Computed values

Nb2GaC MAX phase, +0.5% uniaxial strain along [0001]; DFT (LDA); near-Fermi-level density of states (DOS, window half-width ≈ 0.2 eV): 0.438 states/eV per atom
ordered Mg0.5Zn0.5O [C2/m]; hybrid DFT (HSE06); calculated minimum direct energy gap: 4.060 eV; vs experiment: Mg0.5Zn0.5O (alloy, P63mc): band gap 4.5 eV (film)
ordered MnAl0.5In0.5 [P4/mmm]; DFT (r2SCAN); density: 6.472 g cm⁻³; mean nearest-neighbour (NN) spacing: 2.821 Å; unit cell dimension a: 4.061 Å; c: 3.916 Å; average nearest-neighbor distance at the 12-coordinate In site: 2.838 Å
HfTi2N2 [Immm]; r²SCAN+SOC; near-Fermi-level density of states (DOS, window half-width ≈ 0.2 eV): 0.389 states/eV per atom
Hf4Pt3Co [Pm]; DFT (r2SCAN); near-Fermi-level density of states (DOS, window half-width ≈ 0.2 eV): 0.537 states/eV per atom; VRH shear modulus G: 49.73 GPa; Young's modulus E in the Hill approximation: 136.8 GPa; Poisson's ratio (Hill): 0.376; polycrystalline P-wave velocity: 3.987 km/s; transverse sound velocity v_t of the polycrystalline aggregate: 1.779 km/s
Na2RuBr6 [R-3], on the lattice of Ag2RuBr6; r²SCAN+rVV10; mean nearest-neighbour (NN) spacing: 2.572 Å; average nearest-neighbor distance at the 6-coordinate Na site: 2.886 Å
TiNb3Pd12 [P-3m1]; DFT-PBEsol (remark: without LO-TO splitting); ω_max(Γ): 226 cm^-1
TiNb2TaC4 [P2/m]; DFT-PBEsol; volume: 10.7 Å^3/atom